Computed values

Ba3SrMo4O16 [P1], neutral O vacancy (site 16 of 16), 24-atom cell, from the pure elements; PBE (remark: doubtful: it includes the strain energy of another functional's geometry); energy of formation 5.1 eV
β-K2Hg3Ge2S8, Cl atom occupying a S lattice site (site 4 of 4), 6.25% Cl; PBEsol; lattice parameter a 9.826 Å; unit-cell parameter b 8.249 Å; c 9.682 Å; mean dopant–nearest-neighbour distance 2.266 Å; volumetric strain based on volume per atom 1.294 %
ordered Sn2.5Ge0.5C2 [R3m, No. 160], (11-20) face, 3.7 Å film; r2SCAN+D3(BJ)+SOC; calculated lowest direct band-gap energy E_dir 0.899 eV
spinel CdAl2S4; PBEsol; average volume per atom 19 Å3/atom [experiment: CdAl2S4 (I-4): volume = 22.82 Å³/atom (diffraction)]
GaAlNP [P3m1, No. 156], (11-20) face, 3.5 Å film; HSE03; ionization energy 6.1 eV
cubic InP [F-43m, No. 216], (110) face, 4.2 Å film; HSE06@PBE; calculated lowest direct band-gap energy E_dir 2.510 eV [experiment: bulk InP (zincblende, F-43m): band gap = 1.34 eV (298 K, direct)]
cubic BaZrO3 [Pm-3m, No. 221], Hf atom occupying a Zr lattice site, 1 in 8; HSE06@PBE; calculated largest energy gap near the Fermi level 5.012 eV; calculated HOMO-LUMO gap 5.012 eV [experiment: undoped BaZrO3 (Pm-3m): band gap = 4.93 eV (powder, diffuse reflectance)]
ordered PbSe0.5Te0.5 [R-3m, No. 166], (11-20) face, 8.9 Å film; LAK; calculated band-gap energy 1.3 eV [experiment: bulk PbSe0.5Te0.5 (alloy, Fm-3m): band gap = 0.3 eV (300 K, optical gap)]
BeZn2SSe2 [P3m1, No. 156], (11-20) face, 7.6 Å film; r2SCAN; nearest-neighbor distance averaged over all atoms 2.242 Å; distance between the top and bottom atomic planes of the slab 6.454 Å; closest atom–atom distance 2.069 Å
Hf2Si2PI [P4mm, No. 99]; PBE; DOS within ~0.4 eV of EF 0.284 states/eV per atom
Sn3CGe2 [P3m1, No. 156], (11-20) face, 8.1 Å film; PBEsol; nearest-neighbor distance averaged over all atoms 2.401 Å; distance between the top and bottom atomic planes of the slab 7.349 Å; closest atom–atom distance 2.098 Å
NaLaZr2O6 [Imm2, No. 44], neutral Na-on-La antisite defect, 40-atom cell, from the pure elements; PBE (remark: doubtful: it includes the strain energy of another functional's geometry); energy of formation 7.8 eV
Si6C5Ge [R3], neutral Si vacancy (site 1 of 4), 24-atom cell, from the pure elements; rSCAN (remark: doubtful: it includes the strain energy of another functional's geometry); energy of formation 5.0 eV
ordered CsBr0.5Cl0.5 [R-3m, No. 166], (11-20) face, 10.0 Å film; HSE06@PBE; calculated lowest direct band-gap energy E_dir 5.102 eV
ZrSn2Se6, nanosheet; r2SCAN; ionization energy 6.2 eV
face-centered cubic Pd, Ni substitutional, 1 in 27; PBEsol; ΔE_sub 0.3 eV
zinc-blende AlAs [F-43m]; GFN1-xTB (tight binding); average volume per atom 22 Å3/atom [experiment: volume = 22.67 Å³/atom (diffraction)]
cooperite (PtS), neutral S-on-Pt antisite defect, under -0.75% of biaxial strain in the (001) plane, 32-atom cell, S-rich; PBE (remark: doubtful: it includes the strain energy of another functional's geometry); energy of formation 0.8 eV
Ta2BP [R-3m, No. 166]; SevenNet-0 (machine-learned potential); E_f -0.9 eV/atom
CsBrF4 [C2/m], S substituting for Br (site 2 of 2), 1 in 4; rev-vdW-DF2; calculated largest energy gap near the Fermi level 1.286 eV; calculated HOMO-LUMO gap 1.286 eV
TiWN2 [P-6m2, No. 187], (11-20) face, 4.3 Å film; PBEsol; DOS within ~0.2 eV of EF 0.784 states/eV per atom
GaAl2PAs2 [P3m1, No. 156], (11-20) face, 4.0 Å film; r2SCAN; EA 3.7 eV
Cd2SeTe [R3m], (11-20) surface, 9.1 Å film; optB88-vdW; calculated band-gap energy 1.4 eV
In2Si2O7 [C2/m], (110) surface, 15.7 Å film; PBE; calculated band-gap energy 2.1 eV